monoclinic ReMoW2Te8 in Pm, ε_[100] = -1.6%, uniaxial
functional: PBE+D3(BJ)
mean atomic volume: 24.4 Å3/atom

trigonal TiSiO4 in P-3m1, at 8 GPa
functional: PBE
electron effective mass m*: 1.25 m_e

C15 HfZn2 in Fd-3m
functional: PBEsol
density of states N(E) averaged over approximately EF ± 0.2 eV: 1.126 states/eV per atom

NbW3Se8 in P-6m2, on the lattice of NbW3S8
functional: rev-vdW-DF2
average nearest-neighbor distance ⟨dNN⟩: 2.522 angstrom
average nearest-neighbor distance at the 3-coordinate Se site: 2.522 angstrom

cubic CrKF4 in Fd-3m
functional: r2SCAN
net spin moment: 0.50 Bohr magnetons per atom

rhombohedral ordered PbSe0.5Te0.5 in R-3m
functional: LDA
mean atomic volume: 29.5 Å3/atom

AuNiS2 in R-3m
functional: LDA
density of states N(E) averaged over approximately EF ± 0.4 eV: 0.546 states/eV per atom

Mg2SiO4 in Fd-3m
functional: PBEsol
electron effective mass m*: 0.38 m_e

Mo2S3Se in P3m1, -3% biaxial strain in the (0001) plane
functional: LAK
electron effective mass m*: 0.47 m_e

rhombohedral AlBi2ScO6 in R3
functional: SevenNet-l3i5 (machine-learned potential)
bulk modulus: 108 GPa

NiAs-type CrTe, (0001) biaxial strain, ε = +2%
functional: WC
remark: not the ground state
calculated band-gap energy: 0.00 eV
experiment: unstrained CrTe (B8_1 (NiAs type), P63/mmc): band gap 0 eV (metallic, no gap)

hexagonal Ga2InSb3 in P6_3mc
functional: PBE
modulus of rigidity (Hill average): 23.03 GPa
E_VRH: 58.20 GPa
single-crystal elastic constant C11: 72.84 GPa
single-crystal elastic constant C12: 27.72 GPa
single-crystal elastic constant C13: 19.80 GPa
single-crystal elastic constant C33: 89.31 GPa

hexagonal Ti6BSi2 in P-62m, (0001) biaxial strain, ε = +2%
functional: PBE
calculated band-gap energy: 0.00 eV

cubic InAuPd2 in Fm-3m, at 2.5 GPa
functional: LDA
density of states N(E) averaged over approximately EF ± 0.2 eV: 0.368 states/eV per atom
average Fermi velocity: 9.232 10⁵ m/s

4H hexagonal Ag
functional: EAM (force field)
lowest q = 0 optical phonon frequency ν_opt (minus sign if imaginary): 49.71 cm-1

MoW2S5Se, sheet
functional: r2SCAN+rVV10
remark: doubtful
ionization potential: 6.04 eV

matlockite-type BaFCl in P4/nmm, +2.4% biaxial strain in the (001) plane
functional: PBE+D3(BJ)
calculated lowest direct band-gap energy E_dir: 5.515 eV

cubic perovskite SnSrO3
functional: GW (G0W0 from PBEsol)
calculated band-gap energy: 2.44 eV
experiment: SnSrO3 (Pnma): optical gap 4.1 eV (roughly, an indirect gap, at an unstated temperature)

trigonal ordered VS1.5Te0.5 in P3m1
functional: PBE+D3(BJ)
net spin moment: 0.26 Bohr magnetons per atom

V2Sn3O8, sheet, +2.4% in-plane biaxial strain
functional: revPBE
electron effective mass m*: 1.31 m_e

rhombohedral Hf5C2N3 in R-3m
functional: r2SCAN
density of states N(E) averaged over approximately EF ± 0.2 eV: 0.209 states/eV per atom

trigonal ordered WS0.5Se0.5Te in P3m1, (0001) biaxial strain, ε = +1.5%
functional: r2SCAN+D3(BJ)
lowest q = 0 optical phonon frequency ν_opt (minus sign if imaginary): 22.45 cm-1

2H delafossite GaCuO2, (0001) biaxial strain, ε = +1%
functional: PBE
strain-induced change in total energy: 1.573 meV atom⁻¹
⟨σ∥⟩ (tension positive): 2.490 GPa

tetragonal Ga4Pt4YLa in P4mm, at 16 GPa
functional: PBEsol
remark: doubtful
electronic density of states at the Fermi level N(EF): 0.551 states/eV per atom